trigonal ScGe2SbSe5 in P3m1, 2D sheet, 1 layer by rev-vdW-DF2 → formation energy -0.61 eV per atom
monoclinic Ti4Al3Si5 in Cm by GGA-PBE (remark: doubtful: it includes the strain energy of another functional's geometry) → formation energy -0.49 eV per atom
monoclinic HfPt2SeS4Te in Cm by optB88-vdW → formation energy -0.82 eV per atom
cubic CsRbLiInCl6 in F-43m by LDA (remark: doubtful: it includes the strain energy of another functional's geometry) → formation energy -1.85 eV per atom
hexagonal Hf2ZrTa3N6 in P-62m by PET-OMat-S (machine-learned potential) → formation energy -1.45 eV per atom
monoclinic Bi4S4BrCl3 in Pm by PET-MAD-S 1.6+D3(BJ) (machine-learned potential) → formation energy -0.86 eV per atom
In5As3Sb2 in I-4m2 by LDA (remark: doubtful: it includes the strain energy of another functional's geometry) → formation energy -0.15 eV per atom
Co3Ge2 in P-6m2 by GGA-PBEsol → formation energy -0.17 eV per atom
orthorhombic NbW2 in Fmmm by PET-OMat-S (machine-learned potential) → formation energy -0.04 eV per atom
monoclinic PtPdSi2 in P21/m by GGA-PBE (remark: doubtful: it includes the strain energy of another functional's geometry) → formation energy -0.59 eV per atom
WZ InP by PBE+rVV10L (remark: doubtful: it includes the strain energy of another functional's geometry) → formation energy -0.19 eV per atom; vs experimental value: InP (F-43m): formation enthalpy = -0.39 eV/atom (298 K, thermochemical tables)
rhombohedral MoAsF in R3m, 2D sheet, 1 layer by PET-MAD-S 1.6+D3(BJ) (machine-learned potential) → formation energy -0.91 eV per atom
trigonal Ti4AlCN2 in P3m1 by AM05 (remark: doubtful: it includes the strain energy of another functional's geometry) → formation energy -1.44 eV per atom
monoclinic SnGe3S2Te2 in Pm by SevenNet-l3i5 (machine-learned potential) → formation energy -0.19 eV per atom
orthorhombic Fe4Ni in Fmmm by GGA-PBE → formation energy 0.00 eV per atom
orthorhombic NaLiMn2S4 in Pmm2 by SevenNet-l3i5 (machine-learned potential) (remark: not the ground state) → formation energy -0.81 eV per atom
WC-type NbN in P-6m2 by GGA-PBEsol → formation energy -1.37 eV per atom; vs experimental value: NbN (hexagonal): formation enthalpy = -56.8 kcal/mol, or -1.23 eV/atom
alpha-SrSi2 by r²SCAN → formation energy -0.43 eV per atom; vs experimental value: SrSi2 (I41/amd): formation enthalpy = -120.9 kJ/mol (298 K, Knudsen effusion mass spectrometry and weight loss)
WSnTe3Se in C2/m by r²SCAN → formation energy -0.10 eV per atom
rhombohedral Mg2TiSnO6 in R3 by LDA → formation energy -2.73 eV per atom
rhombohedral Sc2Te3 in R-3m by PBE+D3(BJ) → formation energy -1.18 eV per atom
monoclinic Al3In5N4P4 in Cm by SevenNet-l3i5 (machine-learned potential) → formation energy -0.22 eV per atom
trigonal TlGaSeTe in P-3m1, 2D sheet, 1 layer by LDA (remark: doubtful: it includes the strain energy of another functional's geometry) → formation energy -0.15 eV per atom
hexagonal SbNbS4 in P-6m2 by PBE+D3(BJ) → formation energy -0.55 eV per atom
rhombohedral B2CTe in R3m, 2D sheet, 1 layer by optB86b-vdW (remark: doubtful: it includes the strain energy of another functional's geometry) → formation energy 0.82 eV per atom
monoclinic GaIn3O6 in Cm by PBE+D3(BJ) (remark: doubtful: it includes the strain energy of another functional's geometry) → formation energy -1.62 eV per atom
rhombohedral Hf8C5 in R-3m by GGA-PBE → formation energy -0.82 eV per atom
W3TeS5, 2D sheet by GGA-PBEsol → formation energy -0.77 eV per atom
half-Heusler LiZnN by MS2 (remark: doubtful: it includes the strain energy of another functional's geometry) → formation energy -0.23 eV per atom; vs experimental value: formation enthalpy = -0.475 eV/atom (powder, high-temperature oxide melt drop solution calorimetry)
rhombohedral BiSb7Te12 in R3m by PET-OMat-S+D3(BJ) (machine-learned potential) → formation energy -0.14 eV per atom
rhombohedral Zr3Sn3N8 in R-3m by PET-OMat-S (machine-learned potential) → formation energy -0.68 eV per atom
rhombohedral TaNbC2 in R-3m by vdW-DF-cx (remark: doubtful: it includes the strain energy of another functional's geometry) → formation energy -0.72 eV per atom